Simulation summary

Crystal & Space group & Method & Remark & Average volume per atom [Å³ per atom] & observed \\
\hline
Hf3SnO8 & Immm, No. 71 & SevenNet-0 (machine-learned potential) & - & 12.7 & - \\
NiRuMo & C2/m, No. 12 & DFT (PBEsol) & - & 13.1 & - \\
Pb5Se4Te & C2/m & DFT (PBEsol) & - & 29.4 & - \\
Al4AsP3 & P-43m & PET-OMAD-S+D3(BJ) (machine-learned potential) & - & 20.5 & - \\
Ir9Ce2La & R3m, No. 160 & r2SCAN meta-GGA & - & 18.1 & - \\
NaLaOSe & R3m & SevenNet-0+D3(BJ) (machine-learned potential) & - & 21.2 & - \\
TaLi2SbN4 & C2/m, No. 12 & DFT-LDA & - & 10.5 & - \\
ZrCe2O6 & P-3m1, No. 164 & PET-OMat-S (machine-learned potential) & - & 12.8 & - \\
CuPt-ordered Ga0.5Al0.5As & - & DFT-LDA & - & 22.4 & - \\
Cu2CdZnF8 & I422, No. 97 & PBEsol+U & - & 11.4 & - \\
Ag2CO3 & P63/mmc & MACE-MPA-0+D3(BJ) (machine-learned potential) & - & 14.1 & Ag2CO3 (P21/m): volume 12.57 Å³/atom (diffraction) \\
Mo & - & SCAN & - & 15.5 & volume 15.59 Å³/atom (diffraction) \\
bct Sn & I4/mmm, No. 139 & PET-MAD-S 1.6 (machine-learned potential) & doubtful: it relaxed to a cell whose proportions differ from the given one's by over 8% & 26.8 & volume 29.51 Å³/atom (diffraction) \\
NiAg2Al3 & P4/mmm & PET-OMat-S (machine-learned potential) & - & 15.1 & - \\
NiTiSi & F-43m, No. 216 & DFT (PBEsol) & - & 14.0 & NiTiSi (Pnma): volume 13.19 Å³/atom (diffraction) \\
Sn4S6TeSe & R3m, No. 160 & PBE+D3(BJ) & - & 24.7 & - \\
ordered Mg0.5Zn0.5O & P-6m2, No. 187 & DFT (PBEsol) & - & 11.2 & - \\
Zr3Mg & Pm-3m, No. 221 & PET-OMat-S (machine-learned potential) & - & 22.4 & - \\
NbTa2C3 & P-3m1, No. 164 & PET-OMat-S (machine-learned potential) & - & 11.3 & - \\
LaTaO4 & C2/m & DFT (PBE) & - & 16.9 & LaTaO4 (Cmc21): volume 13.72 Å³/atom (diffraction) \\
CrPS4 & C2/m, No. 12 & rev-vdW-DF2 & - & 19.9 & CrPS4 (C2): volume 20.16 Å³/atom (diffraction) \\
PbInTe2 & R-3m, No. 166 & DFT (PBE) & - & 33.2 & - \\
ordered In0.5Al0.5N & I-42d, No. 122 & PET-MAD-S 1.6+D3(BJ) (machine-learned potential) & - & 12.6 & - \\
CdZn3MgO5 & Cm, No. 8 & SevenNet-l3i5 (machine-learned potential) & - & 13.2 & - \\